Calculated properties

| compound | symmetry | case | theory | remark | computed VBM–CBM gap [eV] | lab value |
|---|---|---|---|---|---|---|
| β-TaNO | #14 | (001) face, 5.1 Å film | PBE0@PBE | - | 3.98 | bulk TaNO (P21/c): band gap 2.4 eV |
| Ta2TiVO8 | #8 | - | DFT (PBEsol) | - | 0.00 | - |
| ordered Sr0.5Ca0.5H2 | #31 | - | DFT (PBE) | - | 2.97 | - |
| WMoS2Se2 | Cm | sheet, 2 layers | HSE06@PBE | - | 1.76 | WMoS2Se2 (alloy, P63/mmc): optical gap 1.74 eV (nanostructure, UV-Vis absorbance) |
| HfSiO4 | #141 | - | HSE06@PBE | - | 7.49 | HfSiO4 (amorphous): band gap 6.0 eV |
| Pb2SeSO6 | #6 | - | GW (G0W0 from PBEsol) | - | 4.26 | - |
| SiO2 | #33 | (010) face, 7.1 Å film | HSE06@PBE | - | 5.45 | bulk SiO2 (phase not stated): band gap 9.0 eV (300 K) |
| CdMg4Te5 | Cm | - | HSE06 hybrid DFT | - | 2.53 | - |
| ZnTe | - | slab cut parallel to the (10-10) plane, about 11 Å thick, with Se for the outermost Te | HSE06@PBE | - | 2.42 | - |
| CaPd2As2 | P4/mmm | - | r2SCAN meta-GGA | - | 0.00 | CaPd2As2 (I4/mmm): band gap 0 eV (a metal, no gap) |
| NaBS2 | #14 | (110) face, 8.5 Å film | HSE06 hybrid DFT | - | 3.13 | - |
| Hg4TeSO8 | P2 | - | HSE06@PBE | - | 2.11 | - |
| Y4ClF3 | - | freestanding sheet | DFT (PBE) | - | 0.00 | - |
| ordered SrBiO2Br0.5Cl0.5 | #38 | - | r2SCAN meta-GGA | - | 3.72 | - |
| BPS4 | I-4 | - | PBE0@PBE | - | 4.22 | BPS4 (alloy, Ibam): band gap 3.3 eV (UV-vis-NIR spectroscopy) |
| wurtzite ZnSe | P63mc | (10-10) surface, 7.0 Å film | GLLB-SC | - | 3.25 | bulk ZnSe (wurtzite, P63mc): band gap 2.8 eV (0 K, direct) |
| AuInSn | #12 | - | DFT-LDA | - | 0.00 | - |
| SrAg4Sb2 | #166 | - | DFT (PBEsol) | - | 0.00 | - |
| TaS2 | #166 | freestanding sheet, 2 layers | DFT (PBE) | - | 0.00 | - |
| Ta3N5 | Cmcm | - | PBE0@PBE | - | 3.02 | - |
| In2AlP3 | #44 | (010) face, 6.1 Å film | PBE+D3(BJ) | - | 0.65 | - |
| LiSi2N3 | #36 | - | PBE0@PBE | - | 7.23 | optical gap 6.4 eV (the energy of exciton creation, at an unstated temperature, by diffuse reflectance) |
| La3LuO6 | #8 | - | HSE06 hybrid DFT | - | 5.41 | - |
| Bi2Sb2S3Te3 | Cm | - | DFT-LDA | doubtful: the gap is so narrow that the bands may be crossed or inverted | 0.04 | - |
| ordered Cd0.8Hg0.2S0.2Te0.8 | #44 | - | DFT-LDA | doubtful: the gap is so narrow that the bands may be crossed or inverted | 0.12 | - |
| YAlN2 | #160 | (11-20) face, 6.8 Å film | HSE06 hybrid DFT | - | 2.29 | - |
| PtCuO2 | #53 | (110) face, 9.9 Å film | r2SCAN meta-GGA | - | 0.00 | - |
| ordered TlCl0.5I0.5 | #38 | freestanding sheet, 2 layers | DFT (PBEsol) | - | 1.57 | - |
| CoNiCu2 | #47 | - | r2SCAN meta-GGA | - | 0.00 | - |
| LiSbS2 | #15 | (001) face, 10.9 Å film | HSE03 | doubtful: the k-points may have missed a band edge, or a crossing of bands | 0.33 | - |
| YSiGeTaO8 | #82 | - | HSE06@PBE | - | 5.42 | - |
| ordered Hg0.25Zn0.75Te | #8 | - | revPBE | - | 0.67 | - |